- half-Heusler TiNiGe (F-43m), +1.6% uniaxial strain along [111]: SevenNet-l3i5 (machine-learned potential) volume 14.9 Å³ per atom
- NiSi2 (#12): MS-B86bl density of states within about 0.2 eV of the Fermi level 0.291 states/eV per atom
- β-GaSe, uniaxial strain ∥ [0001]: -0.5%: HSE06+D3 volume 25.0 Å³ per atom [experiment: unstrained GaSe (P63/mmc): volume 24.13 Å³/atom (diffraction)]
- YTiNO2 (#24): MS2 mean electron mass 0.79 electron masses
- C4H5NO3 (#19): r2SCAN+D3(BJ) (remark: doubtful) hole mass (harmonic mean over directions) 6.928 m_e
- GdCuSTe (#166): PET-OMat-S (machine-learned potential) energy of formation -1.15 eV per atom
- CoNiGe2Si2 (R3m), +1% biaxial strain in the (0001) plane: r2SCAN meta-GGA density of states within about 0.2 eV of the Fermi level 0.194 states/eV per atom, energy relative to the unstrained cell 2.296 meV/atom, mean in-plane stress, positive in tension 2.638 GPa
- Ca2LaPt2PdSn3 (#38): optPBE-vdW density of states within about 0.2 eV of the Fermi level 0.557 states/eV per atom